Mg1 Ni1 Pd1 Si2 Sr1 [P21/m] by GGA-PBEsol => mean atomic volume 18.1 Å^3/atom
intermetallic EuAu [Cmcm], +0.8% biaxial strain in the (001) plane by PET-OMat-S (machine-learned potential) => mean atomic volume 28.1 Å^3/atom
yttrium platinum telluride (Y4PtTe3) [Cmmm] by r²SCAN => mean atomic volume 28.7 Å^3/atom
barium calcium selenide (Ba2CaSe3) [P-3m1] by r²SCAN => mean atomic volume 33.0 Å^3/atom
FeMn3Ni3 [R3m] by r²SCAN => mean atomic volume 10.3 Å^3/atom
barium platinum boride (BaPt2B2) [I4/mmm] by DFT-LDA => mean atomic volume 16.8 Å^3/atom
intermetallic TaMoIr2Co4 [Amm2] by r²SCAN => mean atomic volume 12.9 Å^3/atom
β-TaRu, at 4.5 GPa by AM05+SOC => mean atomic volume 15.2 Å^3/atom; vs expt.: TaRu (Pm-3m) at ambient pressure: volume 16.19 Å³/atom (diffraction)
D019 Ni3Sn, +1% uniaxial strain along [11-20] by r²SCAN => mean atomic volume 12.6 Å^3/atom; vs expt.: unstrained Ni3Sn (P63/mmc): volume 12.89 Å³/atom (diffraction)
Al1 B3 Sb4 [Amm2] by GGA-PBEsol => mean atomic volume 20.7 Å^3/atom
beryllium mercury selenide (BeHg4Se5) [I-4], +0.8% biaxial strain in the (100) plane by r²SCAN => mean atomic volume 26.7 Å^3/atom
silver gallium selenide (AgGaSe2) [P-4m2] by GGA-PBEsol => mean atomic volume 24.5 Å^3/atom; vs expt.: AgGaSe2 (I-42d): volume 24.26 Å³/atom (diffraction)
indium gallium tungsten oxide (InGaWO6) [P-31c], -1% uniaxial strain along [0001] by r²SCAN => mean atomic volume 11.4 Å^3/atom
ordered Cs0.5K0.5IO3 [Pm] by MACE-MPA-0+D3(BJ) (machine-learned potential) => mean atomic volume 19.4 Å^3/atom
α-nitrogen (N), at 8 GPa by SevenNet-l3i5+D3(BJ) (machine-learned potential) => mean atomic volume 13.6 Å^3/atom
Co3Al2Si [P-3m1] by r²SCAN => mean atomic volume 11.1 Å^3/atom
Cd4 S3 Se2 Sn1 [I4/mmm], at 1 GPa by PET-OMat-S (machine-learned potential) => mean atomic volume 22.5 Å^3/atom
Co7Sn [Fm-3m] by GGA-PBEsol => mean atomic volume 11.5 Å^3/atom
lead zirconium tin oxide (Pb2ZrSnO6) [Pm] by r²SCAN => mean atomic volume 14.3 Å^3/atom
intermetallic La4RhAu2In [R-3m], at 3 GPa by PET-MAD-S 1.6 (machine-learned potential) => mean atomic volume 25.2 Å^3/atom
Al3 B1 Ga1 O8 [Cm] by GGA-PBEsol => mean atomic volume 9.6 Å^3/atom
intermetallic TiNbCo2Cu [Ama2] by MACE-MPA-0 (machine-learned potential) => mean atomic volume 13.7 Å^3/atom
C6H9FO4 [P212121], at 6 GPa by HSE06+D3(BJ) => mean atomic volume 7.1 Å^3/atom; vs expt.: C6H9FO4 (P212121) at ambient pressure: volume 8.98 Å³/atom (150 K, diffraction)
FePtNi4 [Cmmm] by r²SCAN => mean atomic volume 11.7 Å^3/atom
intermetallic HfWAg [P4/nmm] by HSE => mean atomic volume 18.0 Å^3/atom
chromium iron hydride (CrFeH) [Pmma] by rVV10 => mean atomic volume 8.0 Å^3/atom
hexagonal Mg2Ni by GGA-PBEsol => mean atomic volume 16.6 Å^3/atom; vs expt.: volume 17.25 Å³/atom (diffraction)
magnesium niobium oxide (Mg2Nb3O8) [C2/m] by r²SCAN => mean atomic volume 11.7 Å^3/atom
C22H24S2 [P-1], at 1 GPa by r²SCAN+D3(BJ) => mean atomic volume 8.5 Å^3/atom; vs expt.: C22H24S2 (P-1) at ambient pressure: volume 9.79 Å³/atom (300 K, diffraction)
Ti2CrRuN4 [P-6m2] by r²SCAN-L => mean atomic volume 9.4 Å^3/atom
C1 N1 Nb1 W1 [Pm], -0.5% biaxial strain in the (001) plane by GGA-PBEsol => mean atomic volume 12.6 Å^3/atom
MnP-type MoAs, +0.75% uniaxial strain along [010] by PET-MAD-S 1.6 (machine-learned potential) => mean atomic volume 16.4 Å^3/atom